{"formula": "MnPtCo6", "sg": "P4/mmm", "case": "+2.25% shear strain between [001] and [100]", "xc": "PET-OMat-S (machine-learned potential)", "remark": "not the ground state", "energy relative to the unstrained cell [meV/atom]": 2.200, "shear stress [GPa]": 2.664}
{"formula": "CaZn3O4", "sg": "Pm", "xc": "PBE", "mean distance from the Ca site to its 4 nearest neighbours [Å]": 2.206}
{"formula": "Li2TaNbO6", "sg": "R3", "case": "+1.6% (0001) biaxial strain", "xc": "PBEsol", "volume [Å³ per atom]": 10.7}
{"formula": "BaAl4", "sg": "I4/mmm", "case": "+4.5% (001) biaxial strain", "xc": "r2SCAN", "strain normal to the (001) plane [%]": -3.004}
{"formula": "In4PAs3", "sg": "P3m1", "xc": "PET-OMat-S (machine-learned potential)", "energy of formation [eV per atom]": -0.23}
{"formula": "rock-salt BaTe", "sg": "Fm-3m", "xc": "PBE", "volume [Å³ per atom]": 44.1, "measured": "volume 42.62 Å³/atom (diffraction)"}
{"formula": "SnSiO4", "sg": "P63", "xc": "PBE", "hole mass (harmonic mean over directions) [m_e]": 3.106}
{"formula": "WMoS4", "sg": "P-3m1", "case": "+1% (0001) biaxial strain", "xc": "SevenNet-0+D3(BJ) (machine-learned potential)", "volume [Å³ per atom]": 17.5}
{"formula": "PbLa2TiO6", "sg": "R-3", "xc": "mBJ", "remark": "doubtful", "hole mass (harmonic mean over directions) [m_e]": 0.924}
{"formula": "MgCdTe2", "sg": "P3m1", "case": "+1.5% (0001) biaxial strain", "xc": "PBEsol", "calculated smallest direct gap [eV]": 1.197}
{"formula": "Ti3CN2", "sg": "P-3m1", "xc": "PBE", "energy of formation [eV per atom]": -1.48}
{"formula": "WMo", "sg": "Cmme", "case": "+1% biaxial strain in the (010) plane", "xc": "PBE", "lattice constant a [Å]": 3.200, "lattice constant b [Å]": 4.450, "lattice constant c [Å]": 9.070, "density [g/cm³]": 14.39, "mean distance to the nearest neighbour [Å]": 2.741, "shortest distance from Mo to its first shell of neighbours [Å]": 2.741}
{"formula": "Mg3Cd4HgS8", "sg": "Pm", "xc": "revPBE", "mean electron mass [electron masses]": 0.19}
{"formula": "rock-salt ScN", "sg": "Fm-3m", "xc": "PBE", "lattice constant a [Å]": 4.506, "density [g/cm³]": 4.280, "mean distance to the nearest neighbour [Å]": 2.253, "shortest distance from N to its first shell of neighbours [Å]": 2.253, "longest distance from N to its first shell of neighbours [Å]": 2.253, "measured": "a = 4.498 Å (powder X-ray diffraction), density 4.21 g/cm³ (B1)"}
{"formula": "MgZnO2", "sg": "P4/mmm", "case": "-2.4% strain applied along the [110] axis", "xc": "PBE", "remark": "doubtful", "calculated band gap [eV]": 1.45, "measured": "Mg0.5Zn0.5O (alloy): band gap 4.5 eV (film, metastable solid solution)"}
{"formula": "ScMo2Cr", "sg": "P2/m", "xc": "PBEsol", "density of states within about 0.2 eV of the Fermi level [states/eV per atom]": 1.071, "mean Fermi velocity [10⁵ m/s]": 3.503}